Computed values

Ge6 S1 Se1 Te4 (Cm, monoclinic) / MACE-MPA-0 (machine-learned potential) / V/N: 32.5 A^3/atom
O3 Pt5 S5 (Cm, monoclinic) / DFT-LDA (remark: doubtful: it includes the strain energy of another functional's geometry) / E_form: -0.47 eV atom⁻¹
C4H12F4O2Se2Sn2 (P-1, triclinic), at 1 GPa / PBEsol+D3(BJ) / electron band mass: 1.67 m_0
Lu6 O12 Te1 (R-3, rhombohedral) / r2SCAN meta-GGA / theoretical density: 9.267 g/cm³ / nearest-neighbor distance averaged over all atoms: 2.072 Å / unit-cell parameter a: 9.640 Å / unit cell dimension c: 9.147 Å / Lu-site bond length averaged over the 7 nearest neighbours: 2.308 Å
Cd1 Mg4 O6 Zn1 (C2, monoclinic) / HSE06+BSE / R at 589 nm: 10.65 % / refractive index n (λ = 589 nm): 1.969
Cu2HgPbSe2Te2 (C2) / HSE06 hybrid DFT / DOS near E_F (about ±0.2 eV): 0.077 states/eV per atom
Ba1 Br6 La1 Na1 (P3, trigonal), (0001)-plane biaxial strain: +1%, cell clamped out of plane / HSE06 hybrid DFT (remark: doubtful: the differences between the cells may be largely numerical noise or rounding) / electron band mass: 1.28 m_0
Ca2TiO4 (P4122) / r2SCAN meta-GGA / V/N: 13.6 A^3/atom
Cs3KF4 (R3m) / HSE06 hybrid DFT / theoretical density: 4.028 g/cm³ / nearest-neighbor distance averaged over all atoms: 2.828 Å / unit-cell parameter a: 8.434 Å / unit cell dimension c: 10.32 Å / K-site bond length averaged over the 3 nearest neighbours: 2.680 Å
Ga1 Mg2 Pd2 (Immm, orthorhombic) / PET-OMat-S (machine-learned potential) / polycrystalline shear modulus in the Voigt-Reuss-Hill approximation: 25.57 GPa / Hill-averaged Young's modulus: 69.45 GPa / Poisson's ratio ν_H in the Hill approximation: 0.358 / polycrystalline longitudinal elastic wave velocity v_l: 4.331 km/s / transverse acoustic velocity v_T in polycrystalline form: 2.038 km/s / θ_D^el: 261.2 K
Be4HgTe5 (I-4m2) / MGGAC / harmonic mean of the directional hole effective masses: 0.416 m_0 / median energy of optical transitions: 5.912 eV
La1 Zn4 (Cmcm, orthorhombic), shear strain of +3.6% between the [001] and [100] directions / DFT (PBEsol) / DOS near E_F (about ±0.2 eV): 0.616 states/eV per atom / ΔE vs. the undeformed cell: 3.895 meV/atom / τ_shear: 1.794 GPa
C6H10N2O4 (Ibam, orthorhombic), at 6 GPa / HSE06+D3 / V/N: 6.9 A^3/atom [experimental value: C6H10N2O4 (Ibam) at ambient pressure: volume 8.17 Å³/atom (293 K, diffraction)]
Al3 In5 P4 Sb4 (R3m, rhombohedral), +0.8% biaxial strain parallel to (0001) / r2SCAN meta-GGA / V/N: 28.5 A^3/atom
Al1 Mg4 Se5 (I4/mmm, tetragonal) / DFT (PBEsol) / V/N: 20.1 A^3/atom
Ba2 Ir1 O4 (P4/mmm, tetragonal) / vdW-DF2 (remark: doubtful: it includes the strain energy of another functional's geometry) / E_form: -2.24 eV atom⁻¹
Ge1 S4 Sc6 Sn1 (C2/m, monoclinic) / SevenNet-0 (machine-learned potential) / V/N: 19.7 A^3/atom
Al5 Ti1 W2 (P4/mmm, tetragonal), -0.5% uniaxial strain parallel to [110] / HSE06 hybrid DFT / DOS near E_F (about ±0.2 eV): 0.312 states/eV per atom
Fe3 Ir3 Pd1 (Cmcm, orthorhombic), lattice parameters set to Ir3Fe3Ni values / DFT (PBEsol) / net magnetic moment μ: 0.00 μB per atom
Pt1 S4 Zr1 (I41md, tetragonal) / DFT (PBEsol) / DOS near E_F (about ±0.4 eV): 0.442 states/eV per atom
Ru, +0.8% biaxial strain parallel to (0001) / CHGNet 0.3.0 (machine-learned potential) / ΔE vs. the undeformed cell: 1.809 meV/atom / average in-plane stress (tensile positive): 2.884 GPa
Y2ScInN4 (I-4m2) / r2SCAN meta-GGA / V/N: 13.4 A^3/atom
Hf4Sb2AsP (P-3m1) / DFT (PBEsol) / calculated E_g: 0.00 eV
Fe1 Ni5 (P-62m, hexagonal) / SevenNet-0 (machine-learned potential) / E_form: -0.03 eV atom⁻¹